Q: What does Stillinger-Weber (force field) give for sphalerite (ZnS) ([001]–[110] shear strain: +6.75%)?
A: The energy difference ΔE with respect to the unstrained lattice is 7.862 meV atom⁻¹ and the shear component of the stress tensor is 2.137 GPa.

Task: estimate the PBE result for GaAlAs2 (space group R-3m).
Answer: density of states within about 0.2 eV of the Fermi energy 0.500 states/eV per atom and ⟨v_F⟩ 7.395 10⁵ m/s

Task: estimate the PBEsol result for delafossite CuInO2.
Answer: bulk modulus B 135 GPa

Q: What does PBEsol give for hexagonal close-packed Zn (ε_[11-20] = +2.4%, uniaxial)?
A: The computed energy band gap is 0.00 eV.
Experimentally, unstrained Zn (P63/mmc) has a band gap of 0 eV (a metal, no gap).

Q: What does PBEsol give for rutile OsO2 (P = 7.5 GPa)?
A: The cell volume per atom is 10.4 Å^3/atom.
Experimentally, OsO2 (P42/mnm) at ambient pressure has a volume of 10.75 Å³/atom (diffraction).

Task: estimate the revPBE result for TaNbMo (space group I4mm).
Answer: computed energy band gap 0.00 eV

Q: What does PBEsol give for AuAg2In (space group P-3m1)?
A: The cell volume per atom is 18.2 Å^3/atom.

Q: What does vdW-DF-cx give for rock-salt ZrN (space group Fm-3m) (ε_[110] = +1%, uniaxial)?
A: The density of states within about 0.2 eV of the Fermi energy is 0.328 states/eV per atom, the ⟨v_F⟩ is 10.23 10⁵ m/s, the direction-averaged ω_p is 8.840 eV and the orientationally averaged ρλ figure of merit is 6.617 10⁻¹⁶ Ω m².
As measured, ZrN (Fm-3m) has a plasma energy of 8.08 eV (film, Drude-Lorentz fit to a published dielectric function).

Task: estimate the PBE result for AlH3 (space group R-3c) (+1.5% biaxial strain in the (0001) plane).
Answer: cell volume per atom 8.8 Å^3/atom
In the lab, unstrained AlH3 (Pnnm) shows a volume of 9.52 Å³/atom (293 K, diffraction).

Task: estimate the PBEsol result for cubic BaCl2 (space group Fm-3m) (at 6 GPa).
Answer: CBM effective mass 0.80 m_e

Task: estimate the PBEsol result for YTiSn (space group P4/nmm).
Answer: bulk modulus B 83 GPa

Q: What does r2SCAN give for bct Sn (space group I4/mmm)?
A: The density of states within about 0.2 eV of the Fermi energy is 0.497 states/eV per atom, the ⟨v_F⟩ is 16.22 10⁵ m/s, the Voigt–Reuss–Hill shear modulus is 5.26 GPa, the polycrystalline Young's modulus (Hill) is 15.14 GPa, the elastic modulus C11 is 59.64 GPa and the elastic modulus C12 is 48.92 GPa.
As measured, Sn (I41/amd) has a shear modulus of 19 GPa (single crystal). As measured, Sn (β, I41/amd) has a Young's modulus of 49.9 GPa (293 K).

Task: estimate the revPBE+D3(BJ) result for CdS (space group P63/mmc).
Answer: formation enthalpy -0.68 eV atom⁻¹
As measured, CdS (P63mc) has a formation enthalpy of -161.9 kJ/mol (single crystal, 298 K).

Task: estimate the PBEsol result for Zr3InN4 (space group Pm-3m) (remark: doubtful).
Answer: density of states within about 0.4 eV of the Fermi energy 0.295 states/eV per atom

Task: estimate the PBEsol result for AlB2-type NbB2 (space group P6/mmm).
Answer: bulk modulus B 303 GPa

Task: estimate the GW (G0W0 from PBE) result for ZnSe (+2% (111) biaxial strain, out-of-plane dimension fixed).
Answer: computed energy band gap 2.11 eV
In experiments on unstrained ZnSe (F-43m), the band gap is 2.71 eV (298 K).

Q: What does PET-OMAD-S (machine-learned potential) give for KH (space group Fm-3m)?
A: The speed of sound (longitudinal, polycrystalline) is 4.338 km s⁻¹, the polycrystalline transverse sound velocity is 2.670 km s⁻¹ and the Debye temperature (elastic) is 312.9 K.

Task: estimate the PBEsol result for rhombohedral Sb (P = 1.5 GPa).
Answer: cell volume per atom 28.9 Å^3/atom
In experiments on Sb (R-3m) at ambient pressure, the volume is 29.96 Å³/atom (4 K, diffraction).

Q: What does PBEsol give for Ba (space group Im-3m) (P = 1.5 GPa)?
A: The bulk modulus B is 13 GPa.
As measured, Ba (Im-3m) at ambient pressure has a bulk modulus of 9.61 GPa (298 K).

Task: estimate the PBE result for antifluorite Li2S (space group Fm-3m).
Answer: computed energy band gap 3.39 eV

Task: estimate the PET-OMAD-S (machine-learned potential) result for fcc La (space group Fm-3m).
Answer: Voigt–Reuss–Hill shear modulus 1.61 GPa, polycrystalline Young's modulus (Hill) 4.74 GPa, elastic modulus C11 30.50 GPa, elastic modulus C12 26.46 GPa, elastic modulus C44 1.39 GPa and Voigt-Reuss-Hill Poisson ratio ν_VRH 0.472
In the lab, it shows a C11 of 34.5 GPa (fcc, single crystal, 298 K, metastable fcc phase), a C12 of 20.4 GPa (fcc, single crystal, 298 K, metastable fcc phase), a C44 of 18 GPa (fcc) and a Poisson's ratio of 0.28 (fcc, polycrystal, derived from measured elastic moduli). In the lab, La (P63/mmc) shows a Young's modulus of 38.4 GPa (low reliability). In the lab, La (α, dhcp, P63/mmc) shows a shear modulus of 14.3 GPa.

Task: estimate the PBEsol result for Rb2Sb2Al2O7 (space group P-3m1).
Answer: min. optical phonon freq. at Γ (imag. as negative) 39.06 1/cm

Task: estimate the PBE result for TaWMo2 (space group F-43m) (remark: without LO-TO splitting).
Answer: highest phonon wavenumber at q = 0 (without LO–TO splitting) 227 1/cm

Q: What does PET-OMAD-S (machine-learned potential) give for Heusler NbRu2Al?
A: The Voigt–Reuss–Hill shear modulus is 125.8 GPa, the polycrystalline Young's modulus (Hill) is 319.1 GPa, the elastic modulus C11 is 402.3 GPa, the elastic modulus C12 is 143.5 GPa, the elastic modulus C44 is 123.4 GPa and the Voigt-Reuss-Hill Poisson ratio ν_VRH is 0.269.

Task: estimate the LDA result for ZnTe.
Answer: orientationally averaged effective hole mass (harmonic average) 0.181 m_e
Experiment gives it a hole mass of 0.6 m_e (300 K).

Task: estimate the PBEsol result for GaAs.
Answer: lattice constant a 5.661 Å, ρ_calc 5.296 g/cm³, average nearest-neighbor distance 2.451 Å and mean interatomic distance between arsenic and its 4 nearest neighbouring atoms 2.451 Å
Experimentally, it has a = 5.653 Å (cubic zinc blende, XRD peak at bulk reference position) and a density of 5.31 g/cm³ (crystalline).

Task: estimate the PBEsol result for LaIn (space group Pm-3m) (on the lattice of YIn).
Answer: average nearest-neighbor distance 3.209 Å and avg. NN distance at the La site (8 neighbors) 3.209 Å

Q: What does PBEsol give for NiOs3Al4 (space group Im-3m)?
A: The ρ_calc is 11.67 g/cm³, the average nearest-neighbor distance is 2.573 Å, the lattice constant a is 5.942 Å, the mean interatomic distance between osmium and its 8 nearest neighbouring atoms is 2.573 Å and the mean interatomic distance between nickel and its 8 nearest neighbouring atoms is 2.573 Å.

Task: estimate the PET-OMat-S (machine-learned potential) result for half-Heusler LiMgAs (P = 5 GPa).
Answer: mean phonon thermal conductivity κ_ph at a temperature of 300 K 13.21 W/m·K and isotopically pure lattice thermal conductivity κ_pure at 300 K, averaged over x, y and z 13.43 W/m·K

Q: What does LDA give for cubic BaF2 (space group Fm-3m)?
A: The CBM effective mass is 0.48 m_e.

Task: estimate the PBEsol result for Li4ClF3 (space group Pm-3m) (remark: doubtful: the cell and its end members may not have kept one structure).
Answer: enthalpy of mixing ΔH_mix from the Fm-3m end members LiF and LiCl 163.1 meV atom⁻¹

Task: estimate the PBE result for zinc-blende AlP (biaxial ε_∥ = +1%, (001) plane) (remark: doubtful: the result may have an error that comes from the set-up or the analysis).
Answer: CBM effective mass 0.35 m_e